According to LDA, the (11-20) face of SrCdF4 (space group R-3m) (thickness t = 7.9 Å) has a calculated energy band gap of 4.08 eV.
At the PBE+D3(BJ) level, a two-dimensional structure of dibismuth tritelluride (space group R-3m) (1L) shows a calculated energy band gap of 1.06 eV. In the lab, Bi2Te3 (rhombohedral tetradymite, R-3m) shows a band gap of 0.14 eV (film, 10 layers, 300 K, ARPES).